[PBEsol] Ni8Zn (space group I4/mmm), +2% uniaxial strain along [110]: calculated band gap = 0.00 eV
[HSE06+BSE] CaH2 (space group P4_2/mnm): median energy of the optical transitions = 4.581 eV
[EAM (force field)] Fe4PtPd (space group F-43m): bulk modulus = 216 GPa
[BEEF-vdW] Ti3Ru4 (space group I4/mmm), on the lattice of Ti3Cu4: density of states within about 0.2 eV of the Fermi level = 1.018 states/eV per atom
[PBEsol+DMFT] Co3CuAl3 (space group R3m): largest lasting moment of a d shell in the paramagnet = 1.130 μB, largest instantaneous moment of a d shell = 1.736 μB, mass enhancement of the quasiparticles = 2.377
[PBEsol] Ir2C (space group Pnnm), on the lattice of Co2C: mean distance to the nearest neighbour = 1.845 Å, mean distance from the Ir site to its 3 nearest neighbours = 1.889 Å
[PBEsol] In3Ga5As8 (space group R3m): volume = 24.8 Å³/atom
[HSE06] LiGaS2 (space group Pmn2_1): calculated band gap = 2.62 eV; vs experiment: LiGaS2 (Pna21): optical gap 4.02 eV (at 80 K, from a Tauc plot of absorption, on a single crystal)